DFT results

Nb (Im-3m) / PBEsol / volume 17.5 Å³ per atom; vs measured: volume 18.07 Å³/atom (diffraction)